DFT results

## rhombohedral PbS2Zn (space group R-3m)
PET-OMat-S (machine-learned potential) results
compression modulus: 63 GPa

## trigonal InLuN2 (space group P3m1)
HSE results
calculated energy gap: 1.99 eV

## tetragonal NbO8Rb3 (space group I-42m), fixed K3NbO8 cell
r²SCAN results
electron band mass: 2.19 mₑ

## tetragonal AlN2Sc (space group P4/mmm), [100], [001] shear strain component = +3%
vdW-DF-C09 results
m_h* (harmonic average over directions): 0.318 mₑ
strain energy per atom: 5.729 meV/atom
shearing stress: 6.113 GPa

## rhombohedral CSi (space group R3m), pressurized to 3 GPa
PET-MAD-S 1.6 (machine-learned potential) results
cell volume per atom: 10.4 A^3/atom
measured: CSi (P3m1) at ambient pressure: volume = 10.34 Å³/atom (diffraction)

## cubic O3RuSr
MS2 results
DOS within ~0.2 eV of E_F: 0.235 states/eV per atom
spin polarization near the Fermi level: -73.24 %
maximum atom-resolved spin moment: 1.364 μ_B
measured: O3RuSr (perovskite, Pnma): ordered moment = 1.4 μB (for Ru, neutron diffraction)

## rhombohedral AlGaSb2 (space group R3m), [1-100], [11-20] shear strain component = +3.38%
GGA-PBEsol results
lowest ω_opt(Γ) (< 0 if imaginary): 42.91 cm-1

## InAlSb2 (space group P-4m2), -0.5% uniaxial strain along [100]
mBJ results
m_h* (harmonic average over directions): 0.163 mₑ

## rutile TiO2 (space group P42/mnm), +2.25% biaxial strain in the (001) plane
GFN1-xTB (tight binding) results
lowest ω_opt(Γ) (< 0 if imaginary): -172.1 cm-1

## tetragonal LuO4Ta (space group P-4m2), pressurized to 5 GPa
revPBE results
calculated E_g (direct): 2.747 eV

## trigonal LiSe6Ti3 (space group P-3m1), +2.4% isotropic strain within the (0001) plane
PBE+D3(BJ) results
strain component in the direction normal to (0001): -1.199 %

## Se4SnZr, two-dimensional crystal, biaxial strain ε_∥ = -0.75%
HSE results
E_vac − E_VBM: 6.34 eV

## Li2SbNbO6 (space group R3)
PET-OMAD-S (machine-learned potential) results
cell volume per atom: 10.5 A^3/atom

## Ag2CdTiO4 (space group P-3m1)
MACE-MPA-0 (machine-learned potential) results
ΔE_f: -1.30 eV atom⁻¹

## VC (space group P-6m2)
GGA-PBEsol results
lowest ω_opt(Γ) (< 0 if imaginary): 515.4 cm-1

## tetragonal S2Sb2Te (space group I4/mmm), pressurized to 4 GPa
GGA-PBE results
cell volume per atom: 24.4 A^3/atom

## trigonal CdHgSTe (space group P3m1)
PBE0 results
calculated energy gap: 0.51 eV

## Al4PAsSb2 (space group Ama2)
MACE-MPA-0 (machine-learned potential) results
Hill shear modulus: 31.86 GPa
polycrystalline Young's modulus (Hill): 82.34 GPa

## monoclinic GeNi2Si (space group P21/m), -0.8% isotropic strain within the (100) plane
DFT-LDA results
DOS within ~0.2 eV of E_F: 0.285 states/eV per atom

## S4Se2W3, two-dimensional crystal, biaxial strain ε_∥ = +4.5%
HSE results
remark: doubtful
electron affinity: 4.07 eV

## tetragonal HfNbO8Zr2 (space group P-4m2)
GGA-PBEsol results
ΔE_f: -3.29 eV atom⁻¹

## monoclinic O5VW (space group Cc)
vdW-DF results
cell volume per atom: 11.6 A^3/atom

## Ba3HfTi2O9 (space group P4/mmm), +2% uniaxial strain along [001]
rSCAN results
calculated E_g (direct): 2.228 eV

## TaMo (space group Cmmm)
GGA-PBEsol results
cell volume per atom: 16.3 A^3/atom